Calculated properties

Q: What does r²SCAN give for CaPtZn2 (space group No. 63)?
A: The density ρ is 8.06 g/cm^3, the decomposition energy (negative if stable) is 25 meV per atom, the atomisation energy per atom is 3.33 eV per atom and the total DOS at the Fermi energy is 0.50 per eV per atom.

Task: estimate the HSE result for BaCoO2 (space group P3121).
Answer: calculated minimum direct band gap 2.61 eV

Task: estimate the HSE result for TaNiB (space group No. 63).
Answer: calculated VBM–CBM gap 0.0 eV

Task: estimate the r²SCAN result for Sc3VC4 (space group No. 71).
Answer: volume per atom 12 Å³/atom

Q: What does r2SCAN+rVV10 give for CsCuBr3 (space group I4/mcm)?
A: The bulk modulus K is 21 GPa.

Task: estimate the r²SCAN result for GdInF6 (space group R-3).
Answer: magnetization M 0.9 μB per atom

Task: estimate the r²SCAN result for Li5Sn2 (space group No. 166).
Answer: density ρ 3.58 g/cm^3, decomposition energy (negative if stable) 0 meV per atom, atomisation energy per atom 2.49 eV per atom and total DOS at the Fermi energy 0.15 per eV per atom
In experiments on it, the density is 3.56 g/cm³.

Q: What does r²SCAN give for NaCuFe2Se3S (space group No. 8)?
A: The volume per atom is 24 Å³/atom.

Q: What does GW (G₀W₀@r2SCAN) give for BaSrO2 (space group P4/mmm)?
A: The calculated VBM–CBM gap is 4.0 eV.

Task: estimate the GGA-PBE result for Na2ZrF6 (sodium hexafluorozirconate(IV)) (space group No. 162).
Answer: ΔE_f -3.4 eV per atom

Task: estimate the DD-r2SCANH with spin-orbit coupling result for BaBiO2I (space group No. 63).
Answer: excess of the smallest direct bandgap over the fundamental bandgap at the DD-r2SCANH level 0.20 eV

Q: What does GGA-PBE give for Ta4Cu5Al3 (space group No. 38)?
A: The magnetization M is 0.0 μB per atom.

Task: estimate the r²SCAN result for Mg2RhB2 (space group No. 65).
Answer: modulus of elasticity in shear 86 GPa and elastic modulus (E) 211 GPa

Task: estimate the HSE result for layered Li2MnO3 (space group C2/m).
Answer: calculated minimum direct band gap 4.17 eV
In the lab, Li2MnO3 (C2/m) shows an optical gap of 2.03 eV (roughly, at an unstated temperature, from the optical absorption edge).

Task: estimate the GGA-PBE result for Ba2YTaO6 (space group Fm-3m).
Answer: magnetization M 0.0 μB per atom

Q: What does HSE give for NaBe2(BO3)F2 (sodium beryllium borate fluoride) (space group No. 155)?
A: The calculated VBM–CBM gap is 7.9 eV.

Task: estimate the r²SCAN result for Th7Ni3 (space group No. 186).
Answer: density ρ 11.55 g/cm^3, atomisation energy per atom 5.81 eV per atom and total DOS at the Fermi energy 1.08 per eV per atom

Task: estimate the r²SCAN result for K2OsTaO6 (space group No. 225).
Answer: density ρ 7.39 g/cm^3 and atomisation energy per atom 5.68 eV per atom

Q: What does r²SCAN give for GdYPb (space group No. 194)?
A: The volume per atom is 29 Å³/atom.

Q: What does r²SCAN give for Y3Ir2 (space group No. 127)?
A: The density ρ is 9.48 g/cm^3, the decomposition energy (negative if stable) is 76 meV per atom, the atomisation energy per atom is 6.08 eV per atom and the total DOS at the Fermi energy is 0.60 per eV per atom.

Q: What does HSE give for Ca5P8 (space group No. 12)?
A: The calculated VBM–CBM gap is 1.9 eV.

Q: What does r²SCAN give for CsAg3O2 (space group P-3m1)?
A: The density ρ is 5.34 g/cm^3, the decomposition energy (negative if stable) is 54 meV per atom and the atomisation energy per atom is 2.96 eV per atom.

Task: estimate the r²SCAN result for V2O5 (divanadium pentoxide) (space group No. 12).
Answer: density ρ 3.38 g/cm^3, decomposition energy (negative if stable) 10 meV per atom and atomisation energy per atom 5.83 eV per atom
When V2O5 (Pmmn) is measured, the density is 3.36 g/cm³ (293 K) and the cohesive energy is 5.68 eV per atom (atomization enthalpy at 298 K, from measured heats, thermochemical cycle).

Q: What does r²SCAN give for Gd2CHF (space group No. 156)?
A: The density ρ is 7.63 g/cm^3, the decomposition energy (negative if stable) is 22 meV per atom and the atomisation energy per atom is 5.34 eV per atom.

Task: estimate the r²SCAN result for Nd2IrP2 (space group No. 194).
Answer: volume per atom 22 Å³/atom

Q: What does r2SCAN+U give for V2OBr2 (space group No. 70)?
A: The magnetization M is 0.0 μB per atom.

Q: What does r²SCAN give for Tl4Mo3Se3 (space group P63/m)?
A: The volume per atom is 26 Å³/atom.

Task: estimate the r2SCAN+U result for CrTc3O6 (space group No. 1).
Answer: volume per atom 10 Å³/atom

Q: What does r²SCAN give for Na3MoO3F3 (space group No. 146)?
A: The volume per atom is 13 Å³/atom.
In the lab, it shows a volume of 13.31 Å³/atom (diffraction).

Q: What does GGA-PBE give for Ta5C3S4 (space group No. 156)?
A: The magnetization M is 0.0 μB per atom.

Q: What does r²SCAN give for Ti6PdSb (space group No. 194)?
A: The magnetization M is 0.1 μB per atom.

Task: estimate the r²SCAN result for PtSnS (space group No. 29).
Answer: magnetization M 0.0 μB per atom